First-principles data

Crystal  Space group  Case  Theory  Result  experiment
Sc2Al2Sn  P4/mbm  -  PET-OMat-S (machine-learned potential)  shear modulus (Hill average) 24.93 GPa; Young's modulus (Hill average) 66.96 GPa; elastic constant C11 97.57 GPa; elastic constant C12 91.78 GPa; elastic constant C13 35.02 GPa; elastic constant C33 124.3 GPa  -
Mg2ZnSe2Te  Immm  -  PET-OMat-S (machine-learned potential)  shear modulus (Hill average) 32.62 GPa; Young's modulus (Hill average) 81.78 GPa  -
TiNiAl2  P3m1  -  EAM (force field)  shear modulus (Hill average) 29.15 GPa; Young's modulus (Hill average) 77.98 GPa; elastic constant C11 137.2 GPa; elastic constant C12 74.23 GPa; elastic constant C13 47.15 GPa; elastic constant C33 117.8 GPa  -
HgZn3Te4  P3m1  -  r²SCAN  shear modulus (Hill average) 21.23 GPa; Young's modulus (Hill average) 55.22 GPa; elastic constant C11 74.38 GPa; elastic constant C12 33.52 GPa; elastic constant C13 26.07 GPa  -
Mg2CdSbCl3  P4/mmm  -  PET-OMAD-S (machine-learned potential)  shear modulus (Hill average) 26.49 GPa; Young's modulus (Hill average) 67.32 GPa; elastic constant C11 88.17 GPa; elastic constant C12 18.99 GPa; elastic constant C13 30.54 GPa; elastic constant C33 108.4 GPa  -
PbSi2N4  Pm  -  PET-MAD-S 1.6 (machine-learned potential)  shear modulus (Hill average) 72.91 GPa; Young's modulus (Hill average) 188.5 GPa  -
fluorite CdF2  Fm-3m  -  GGA-PBEsol  shear modulus (Hill average) 29.56 GPa; Young's modulus (Hill average) 81.26 GPa; elastic constant C11 180.5 GPa; elastic constant C12 71.62 GPa; elastic constant C44 19.16 GPa  shear modulus 32.62 GPa (fluorite, 295 K, Hill average of single-crystal constants, ultrasonic pulse), C11 184 GPa (cubic), C12 67 GPa (cubic), C44 21.75 GPa
Na2MgPbO4  I-4m2  pressure: 3 GPa  GGA-PBEsol  shear modulus (Hill average) 69.47 GPa; Young's modulus (Hill average) 171.0 GPa; elastic constant C11 227.9 GPa; elastic constant C12 55.78 GPa; elastic constant C13 57.96 GPa  -
YSc4N5  R-3m  -  PET-OMAD-S (machine-learned potential)  shear modulus (Hill average) 155.4 GPa; Young's modulus (Hill average) 368.1 GPa; elastic constant C11 400.4 GPa; elastic constant C12 93.81 GPa; elastic constant C13 88.38 GPa; elastic constant C33 407.7 GPa  -
Si3C2Ge  P63mc  -  PET-OMat-S (machine-learned potential)  shear modulus (Hill average) 60.52 GPa; Young's modulus (Hill average) 158.1 GPa; elastic constant C11 213.4 GPa; elastic constant C12 86.20 GPa; elastic constant C13 97.76 GPa; elastic constant C33 237.8 GPa  -
SnOS  P213  -  MACE-MPA-0 (machine-learned potential)  shear modulus (Hill average) 10.42 GPa; Young's modulus (Hill average) 30.07 GPa; elastic constant C11 123.9 GPa; elastic constant C12 70.27 GPa; elastic constant C44 4.85 GPa; Poisson's ratio (Hill average) 0.443  -
SrBa2F6  P-3m1  -  r²SCAN  shear modulus (Hill average) 27.24 GPa; Young's modulus (Hill average) 71.62 GPa; elastic constant C11 98.50 GPa; elastic constant C12 47.27 GPa; elastic constant C13 46.04 GPa  -
Ni2CoPd  P-6m2  -  EAM (force field)  shear modulus (Hill average) 53.67 GPa; Young's modulus (Hill average) 144.1 GPa; elastic constant C11 241.0 GPa; elastic constant C12 135.7 GPa; elastic constant C13 94.20 GPa; elastic constant C33 244.9 GPa  -
In2Ga3N5  R3m  -  GFN1-xTB (tight binding)  shear modulus (Hill average) 41.17 GPa; Young's modulus (Hill average) 107.2 GPa; elastic constant C11 146.1 GPa; elastic constant C12 59.95 GPa; elastic constant C13 56.61 GPa; elastic constant C33 171.3 GPa  -
GdPt2AgZn2  Imm2  -  PET-OMat-S (machine-learned potential)  shear modulus (Hill average) 45.65 GPa; Young's modulus (Hill average) 120.7 GPa  -
rock-salt InN  Fm-3m  -  GFN1-xTB (tight binding)  shear modulus (Hill average) 73.60 GPa; Young's modulus (Hill average) 185.1 GPa; energy relative to the wurtzite structure 126.1 meV/atom; Poisson's ratio (Hill average) 0.257; longitudinal speed of sound in a polycrystal 5.493 km/s; transverse speed of sound in a polycrystal 3.140 km/s  -